Mg2GeSe4 [I-42m] was studied in PBEsol+D3 (remark: doubtful: it relaxed to a cell whose proportions differ from the given one's by over 8%), where its harmonic average of the effective mass of holes over crystal directions equals 0.774 m0.
Within PBEsol, Au2 S4 Si1 Zn1 [Pmn2₁] is found to have a cell volume per atom of 20 Å³/atom.
CsRhS2 [R-3m] was studied in PBEsol (remark: without LO-TO splitting), where its maximum zone-center phonon frequency (no LO-TO splitting) equals 319 cm-1.
Within HSEsol, Au1 Cu1 In4 [P4/mmm] is found to have a cell volume per atom of 22 Å³/atom.
Within MACE-MPA-0+D3(BJ) (machine-learned potential), Al1 Hf2 Na1 O6 [R3] is found to have a cell volume per atom of 11 Å³/atom.
Al1 Cd2 N1 O2 [Cmc2₁] was studied in r²SCAN, where its lattice parameter a equals 10.16 Å, its length of lattice vector b equals 5.965 Å, its unit cell dimension c equals 5.477 Å, its density ρ equals 5.959 g/cc, its average nearest-neighbor distance equals 1.940 Å and its average bond length from N to its 2 closest atoms equals 1.851 Å.
Zr4W4Al3Ga [Amm2] was studied in PBEsol, where its density ρ equals 9.723 g/cc, its average nearest-neighbor distance equals 2.726 Å, its lattice parameter a equals 5.385 Å, its length of lattice vector b equals 5.386 Å, its unit cell dimension c equals 14.73 Å and its mean distance between the tungsten site and the 8 closest atoms equals 2.709 Å.
MgTlAlSeTe3 [P1] was studied in PBEsol, where its frequency of the lowest Γ-point optical mode (negative values denote imaginary frequencies) equals 46.24 cm-1.
Within HSE06, In3GaAs2P2 [Pmm2] is found to have a highest phonon frequency at q = 0 for the cell used in the calculation of 338.3 cm-1 and a mixing enthalpy with respect to Pmm2 In₃GaP₄ and Pmm2 In₃GaAs₄ of 5.338 meV per atom.
Cd1 Mg1 Y2 [P4mm] was studied in PET-OMat-S (machine-learned potential), where its single-crystal elastic constant C44 equals 36.19 GPa, its VRH Poisson's ratio equals 0.271, its v_L (polycrystal) equals 3.807 km/s, its S-wave velocity of the polycrystalline material equals 2.135 km/s and its Debye temperature derived from elastic moduli equals 234.8 K.
Within HSE06, Hg1 Pb2 Te4 Zn1 [C2/m] is found to have a heat of formation of -0.3 eV atom⁻¹.
Within LDA, Cs1 Sc1 Te2 [P6₃/mmc] (remark: without LO-TO splitting) is found to have a maximum zone-center phonon frequency (no LO-TO splitting) of 247 cm-1.
Within HSE06, Mn1 O1 Zr3 [Pm3̄m] ([110] axis strained uniaxially by -1%) is found to have a calculated band gap of 0.0 eV.
rhombohedral Ni3Se2 [R32] was studied in HSE06, where its electronic density of states near the Fermi level (within about 0.2 eV) equals 0.329 states/eV per atom.
N1 Sc4 Se3 [Cmmm] was studied in r²SCAN, where its cell volume per atom equals 18 Å³/atom.
S2 Se1 Sn4 Te1 [C2/m] was studied in PET-OMat-S (machine-learned potential), where its heat of formation equals -0.4 eV atom⁻¹.
Within r²SCAN, BaCaBeN2 [Cmcm] is found to have a heat of formation of -0.9 eV atom⁻¹.
Within PBEsol+DMFT, B6 Mg1 Ti2 [P6/mmm] is found to have a largest screened d-shell local moment in the paramagnetic phase of 0.043 μB, a maximum equal-time d-shell moment of 1.551 μB and a quasiparticle mass renormalisation of 1.078.
Within rev-vdW-DF2, Hf1 Nb2 Se8 Ti1 [C2/m] is found to have an electronic density of states near the Fermi level (within about 0.4 eV) of 0.519 states/eV per atom.
Ag2SbOF5 [Imm2] was studied in r2SCAN+D3(BJ), where its electron effective mass m* equals 0.54 m0.
Ag1 Cu1 Pt1 [I4mm] was studied in r²SCAN (remark: doubtful), where its average v_F equals 8.779 10⁵ m/s.
Nb1 P2 [C2/m] was studied in BLYP, where its frequency of the lowest Γ-point optical mode (negative values denote imaginary frequencies) equals 169.2 cm-1.
C1 Ca2 Cu2 Ge2 [C2/m] was studied in HSE12s, where its electronic density of states near the Fermi level (within about 0.2 eV) equals 0.387 states/eV per atom.
LuCuGe [P63/mmc] (on the lattice of LuCuSi) was studied in PBEsol, where its frequency of the lowest Γ-point optical mode (negative values denote imaginary frequencies) equals -87.77 cm-1.
Ba3 Fe2 S6 [I4/mmm] was studied in optB88-vdW (remark: not the ground state; doubtful: it includes the strain energy of another functional's geometry), where its heat of formation equals -1.5 eV atom⁻¹.
Cu1 Pt4 Ta3 [Pmmm] was studied in HSE06 (remark: without LO-TO splitting), where its maximum zone-center phonon frequency (no LO-TO splitting) equals 191 cm-1.
F6 K1 Li1 Pd1 [P312] (with the lattice vectors of RbLiPdF₆) was studied in PBEsol, where its static ε_r equals 6.
Sb4 Se3 [R3̄m] ([11̄00] axis strained uniaxially by +1%) was studied in r2SCAN+D3(BJ), where its E(ε) − E(0) equals 0.526 meV per atom and its uniaxial stress σ (positive in tension) equals 0.600 GPa.
Within r2SCAN+D3(BJ), Ge1 S4 Se4 Si3 [P1] is found to have a density ρ of 3.283 g/cc, an average nearest-neighbor distance of 2.190 Å, a lattice parameter a of 6.210 Å, a length of lattice vector b of 6.661 Å, a unit cell dimension c of 7.729 Å and an average bond length from Si to its 4 closest atoms of 2.207 Å.
N4 Nb2 Ru1 Ti1 [Pmm2] was studied in PET-OMAD-S (machine-learned potential), where its heat of formation equals -1.0 eV atom⁻¹.
Mo1 P1 [P6̄m2] (+2.4% strain along [11̄00], no Poisson relaxation) was studied in HSE06 (remark: without LO-TO splitting), where its maximum zone-center phonon frequency (no LO-TO splitting) equals 413 cm-1. Experimentally, unstrained Mo1 P1 (P-6m2) has a highest zone-centre phonon of 409 cm⁻¹ (single crystal, Raman at room temperature).
Within rigid-ion Morse (force field), BaSiO3 [R-3m] (-3% uniaxial strain along [1-100]) is found to have an E(ε) − E(0) of 5.768 meV per atom and a uniaxial stress σ (positive in tension) of -5.054 GPa.